DFT (r2SCAN) predicts that InS2H [Pmn21] has a calculated band gap of 2.04 eV.
hybrid DFT (HSE06) gives CaBa2I3Cl3 [P31m] a calculated band gap of 4.82 eV.
HSE06+D3 predicts that scheelite-type thallium perrhenate has a calculated band gap of 4.54 eV.
r²SCAN+rVV10 predicts that Bi2SrLi4Te [P4/mmm] has a calculated band gap of 0.00 eV.
hybrid DFT (HSE06) predicts that SrLuCuTe3 [Cmcm] has a calculated band gap of 1.26 eV.
DFT (r2SCAN) predicts that LiBi2VO6 [R3] has a calculated band gap of 2.09 eV.
r²SCAN+rVV10 predicts that potassium trifluorostannate(II) (KSnF3) [Pnma] has a calculated band gap of 3.73 eV.
hybrid DFT (HSE06) predicts that germanium arsenide (GeAs) [R3m] has a calculated band gap of 0.00 eV. When GeAs (monoclinic layered, C2/m) is measured, the band gap is 0.8 eV (single crystal, 77 K, scanning tunnelling spectroscopy).
hybrid DFT (HSE06) predicts that Tl4SeCl2 [Cc] has a calculated band gap of 1.65 eV.
hybrid DFT (HSE06) gives IrSbSe [Pmn21] a calculated band gap of 0.81 eV.
DFT-PBE predicts that PtSrS2 [C2/m] has a calculated band gap of 0.74 eV.
r²SCAN+rVV10 gives tungsten diselenide (WSe2) [P-6m2] a calculated band gap of 1.46 eV. In the lab, WSe2 (P-6m2) shows an optical gap of 1.74 eV (film, 1 layer, 0 K, photoluminescence of the neutral exciton).
GW (G₀W₀@r²SCAN) gives Ca3C3Cl2 [Cmcm] a calculated band gap of 2.75 eV.
hybrid DFT (HSE06) predicts that barium thorate (BaThO3) [Pm-3m] has a calculated band gap of 4.62 eV.
DD-r²SCANH gives NaScS2O8 [C2/m] a calculated band gap of 8.82 eV.
G0W0 with spin-orbit coupling gives Cs2LiNbO4 [Cmc21] a calculated band gap of 6.84 eV.
hybrid DFT (HSE06) gives monoclinic rubidium tantalate a calculated band gap of 5.18 eV.
DFT (r2SCAN) predicts that Sr3CaPt [Pm-3m] has a calculated band gap of 0.00 eV.
hybrid DFT (HSE06) predicts that K3Nb3O6(BO3)2 [P31m] has a calculated band gap of 3.82 eV.
hybrid DFT (HSE06) predicts that α-Na3PO4 [P-421c] has a calculated band gap of 6.18 eV.
hybrid DFT (HSE06) gives Al3PS3 [Cm] a calculated band gap of 2.69 eV.
DFT-PBEsol predicts that CuNa5O2Te [P4/mmm] has a calculated band gap of 1.41 eV.
DFT (r2SCAN) predicts that TaUFrO6 [P4122] has a calculated band gap of 2.03 eV.
hybrid DFT (HSE06) predicts that SbOCl [P21/m] has a calculated band gap of 3.21 eV.
HSE06 with spin-orbit coupling gives AuK2As [Cmcm] a calculated band gap of 1.44 eV.
DFT (r2SCAN) predicts that potassium tetrafluoroaluminate (KAlF4) [Pnma] has a calculated band gap of 8.01 eV.
hybrid DFT (HSE06) gives Ag3KO2 [Fd-3m] a calculated band gap of 1.28 eV.
hybrid DFT (HSE06) predicts that TiPO3N [Ama2] has a calculated band gap of 2.74 eV.
DFT (r2SCAN) gives ThSi4O10 [P4/ncc] a calculated band gap of 5.52 eV.
hybrid DFT (HSE06) gives rubidium germanium bromide (RbGeBr3) [R3c] a calculated band gap of 2.19 eV. Experiment gives RbGeBr3 (perovskite) a band gap of 2.74 eV.
DFT (r2SCAN) predicts that Sr2NiZrO6 [I4/m] has a calculated band gap of 1.09 eV.
DD-r²SCANH predicts that scheelite-type lithium scandium tetrafluoride has a calculated band gap of 12.18 eV.